optB88-vdW run on ordered Ge0.25Si0.75 (space group P21/m) finished: lowest optical phonon at the zone centre (negative if imaginary) = 67.81 cm⁻¹
PBE+D3 run on BiSbSeTe2 (space group R3m), at 1.5 GPa finished: lowest optical phonon at the zone centre (negative if imaginary) = 47.75 cm⁻¹
vdW-DF-C09 run on V2CN (space group P4/mmm) finished: lowest optical phonon at the zone centre (negative if imaginary) = 199.5 cm⁻¹
PET-OMat-S (machine-learned potential) run on Nb2TaCN2 (space group C2) finished: lowest optical phonon at the zone centre (negative if imaginary) = 219.3 cm⁻¹
r²SCAN+D3(BJ)-ATM run on GeSSe (space group P3m1) finished: lowest optical phonon at the zone centre (negative if imaginary) = 149.5 cm⁻¹
EAM (force field) run on AlPtMo6 (space group Pm-3) finished: lowest optical phonon at the zone centre (negative if imaginary) = 106.1 cm⁻¹
r2SCAN run on AlSc5N6 (space group P4/mmm) finished: lowest optical phonon at the zone centre (negative if imaginary) = -136.7 cm⁻¹
MACE-MPA-0 (machine-learned potential) run on HfPbAg2O4 (space group P-3m1) finished: lowest optical phonon at the zone centre (negative if imaginary) = 11.43 cm⁻¹
PBE+D3(BJ) run on CdCl2-type NiCl2 (space group R-3m), -4.5% biaxial strain in the (0001) plane finished: lowest optical phonon at the zone centre (negative if imaginary) = 173.2 cm⁻¹
PBEsol run on alpha-cristobalite germania (space group P41212) finished: lowest optical phonon at the zone centre (negative if imaginary) = 71.29 cm⁻¹, mean electronic relative permittivity = 2.960, long-wavelength refractive index (mean over directions) = 1.720, birefringence (extraordinary less ordinary index) = -0.008 [observed: GeO2 (P42/mnm): electronic permittivity = 4.1 (in the basal plane); GeO2 (hexagonal, P3121): size of the birefringence = 0.04; GeO2 (quartz, P3121): refractive index = 1.735]
CHGNet 0.3.0 (machine-learned potential) run on ZrHfGe2O8 (space group C222) finished: lowest optical phonon at the zone centre (negative if imaginary) = 70.12 cm⁻¹
MACE-MPA-0 (machine-learned potential) run on Sn2Co2Ni (space group P3m1) finished: lowest optical phonon at the zone centre (negative if imaginary) = 78.06 cm⁻¹